compound & space group & method & heat of formation [eV per atom] & experiment \\
\hline
Ni3Sn-type lanthanum trialuminide & P6_3/mmc & PBEsol & -0.45 & formation enthalpy -176 kJ/mol, or -0.456 eV/atom (powder, direct calorimetry) \\